Computed values

We ran LDA on rhombohedral Sb (0001) [R$\bar{3}$m] (18.4 Å slab) (remark: doubtful: the k-mesh, or the interpolation on it, may be too coarse) and found that its average DOS within approximately ±0.2 eV of the Fermi level is 0.116 states/eV per atom. We ran PBE on MgCdZn$_{2}$S$_{4}$ (11$\bar{2}$0) [P3m1] (4.0 Å slab) and found that its EA is 3.5 eV. When the (11-20) surface of W6Mo [R-3] (6.0 Å film) is calculated with MS2, the average DOS within approximately ±0.2 eV of the Fermi level is 1.044 states/eV per atom. We ran MACE-MPA-0+D3(BJ) (machine-learned potential) on Hf$_{2}$TiGeO$_{8}$ [P1] and found that its ΔE$_{mix}$ vs. Pc HfTiO$_{4}$ and Pc HfGeO$_{4}$ is 5.716 meV per atom. When chalcopyrite CuInSe$_{2}$ (110) (6.1 Å slab) is calculated with PBEsol, the surface energy σ is 0.4 J m-2. When the (010) surface of CoWP [Pnma] (5.6 Å film) is calculated with PBE, the average DOS within approximately ±0.2 eV of the Fermi level is 0.912 states/eV per atom. We ran PBE+D3(BJ) on Pb substituting for Bi (next to 4 Se and 2 Te) in BiSbSeTe2 [P1] (1 in 6) and found that its ΔE$_{sub}$ is 0.0 eV. When NiO [R$\bar{3}$m] is calculated with PW91, the computed widest gap in the density of states around E$_{F}$ is 0.996 eV and the computed energy gap between occupied and unoccupied states is 0.996 eV. Experiment gives it a band gap of 4.0 eV (powder, O K-edge x-ray emission and absorption).